Crystal	Symmetry	Case	measured	Method	Remark	Result
Hf2NbTiN4	Pmm2	-	-	DFT-PBEsol	-	lowest zone-centre optic mode frequency (negative when imaginary) 125.9 cm^-1
BiBaS3	Imma	-	-	DFT-HSE06	-	electronic DOS in a window of about ±0.2 eV centered on the Fermi energy 0.294 states/eV per atom
MgAu2Sn	P4/mmm	-	-	DFT-HSE06	-	calculated band gap E_g 0.0 eV
Ga2MgS3Se	P1	on the lattice of CdGa2S3Se	-	DFT-HSE06	-	calculated band gap E_g 3.4 eV
Cu2CaSiS2Se2	Fmm2	-	-	B3PW91	-	calculated minimum direct energy gap 3.082 eV
V2Pt3Zn	P4/mmm	+1.5% uniaxial strain along [001]	-	DFT (LDA)	-	V/N 14 Å3/atom
HfNa2F6	P-62m	-	-	DFT-PBEsol	-	static ε_r 10
NiCoIr2	C2/m	-	-	DFT-HSE06	without LO-TO splitting	highest-frequency Γ mode without LO–TO splitting 261 cm^-1
Pb3SiGe4	Amm2	-	-	AM05	-	electronic DOS in a window of about ±0.2 eV centered on the Fermi energy 0.173 states/eV per atom
PbNaSb	P4/nmm	-	-	DFT-PBEsol	-	formation enthalpy -0.1 eV/atom
B4AlSb3As2	Imm2	+2.25% uniaxial strain along [001], other dimensions held	-	DFT-PBEsol	-	electronic DOS in a window of about ±0.2 eV centered on the Fermi energy 0.101 states/eV per atom; strain energy 4.507 meV per atom; uniaxial stress σ (positive in tension) 3.587 GPa
Ni6HfGe	P-6m2	-	-	DFT-PBEsol	-	formation enthalpy -0.3 eV/atom
CrTi7	Cmmm	-	-	SevenNet-0 (machine-learned potential)	-	V/N 16 Å3/atom
ScAl2N3	P3m1	at 12 GPa	-	DFT-r2SCAN	without LO-TO splitting	highest-frequency Γ mode without LO–TO splitting 846 cm^-1
RuPbTeO6	P312	+1% biaxial strain in the (0001) plane	-	DFT-HSE06	-	calculated band gap E_g 1.8 eV
ordered Mg0.5Cd0.5Te	Pmn2_1	-	-	DFT-PBEsol	-	formation enthalpy -0.6 eV/atom
TiScN	P-6m2	-	-	PET-OMAD-S (machine-learned potential)	-	lowest zone-centre optic mode frequency (negative when imaginary) 76.35 cm^-1
Sc3S4	C2/m	-	-	SevenNet-l3i5 (machine-learned potential)	-	bulk modulus K 58 GPa
MnCu4Se4	I-42m	at 16 GPa	-	PBEsol+DMFT	-	largest persistent d-electron local moment in the paramagnet 3.418 μ_B; largest equal-time local magnetic moment of any d shell 3.628 μ_B
Nb2Ca2O7	Cmc2_1	-	-	SevenNet-0 (machine-learned potential)	-	polycrystalline shear modulus in the Voigt-Reuss-Hill approximation 47.46 GPa; Hill Young's modulus E_H 122.2 GPa; Poisson's ratio from the Hill-averaged bulk and shear moduli 0.288; aggregate compressional wave velocity V_P 6.159 km/s; isotropic aggregate V_S 3.361 km/s; Debye temperature from elastic constants 467.8 K
L12 PtFe3	-	-	saturation moment per atom = 2.2 μB (Cu3Au (L1_2) type, ordered, extrapolated to 0 K, magnetization)	DFT-PBEsol	-	net magnetization 2.0 μB/atom
AlCu2	Cmmm	-	-	DFT-r2SCAN	without LO-TO splitting	highest-frequency Γ mode without LO–TO splitting 331 cm^-1
Al3BP4	R3m	-	-	MACE-MPA-0 (machine-learned potential)	-	V/N 19 Å3/atom
IrTaNb2	P4_2/mmc	-	-	DFT-PBEsol	-	room-temperature resistivity 35 micro-ohm cm
Ir3Co2Ti3	P-62m	-3.6% uniaxial strain along [0001], other dimensions held	-	DFT-r2SCAN	-	average nearest-neighbor distance 2.490 Å; minimum distance from Ir to its nearest neighbors 2.576 Å; maximum distance from Ir to its first-shell neighbors 2.803 Å
RbRuF6	R-3m	-	-	DFT-HSE06	-	formation enthalpy -2.3 eV/atom
Sn2Pd	Fm-3m	-	-	DFT-r2SCAN	-	electronic DOS in a window of about ±0.2 eV centered on the Fermi energy 0.362 states/eV per atom; average electron speed at the Fermi level 10.25 10⁵ m/s
Al4CuIr3	P4/mmm	-	-	PET-OMAD-S (machine-learned potential)	-	elastic constant C44 118.4 GPa; Poisson's ratio from the Hill-averaged bulk and shear moduli 0.316; aggregate compressional wave velocity V_P 5.157 km/s; isotropic aggregate V_S 2.674 km/s; Debye temperature from elastic constants 376.2 K
CuCaO2	P4/mmm	+1.6% biaxial strain in the (110) plane, other dimensions held	-	PET-OMat-S (machine-learned potential)	-	strain energy 5.300 meV per atom; average of the two in-plane principal stresses (tension taken as positive) 4.198 GPa
orthorhombic NbKO3	-	-	highest zone-centre phonon = 600 cm⁻¹ (orthorhombic perovskite, ceramic, 300 K, Raman)	DFT-PBEsol	without LO-TO splitting	highest-frequency Γ mode without LO–TO splitting 576 cm^-1
RbAu5	P6/mmm	-	-	AM05	-	calculated band gap E_g 0.0 eV
BeO2	Pa-3	+2% biaxial strain in the (001) plane	-	DFT-PBEsol	-	lowest zone-centre optic mode frequency (negative when imaginary) 269.5 cm^-1; one-third of the trace of the high-frequency dielectric tensor 3.802; static refractive index n(0) averaged over directions 1.950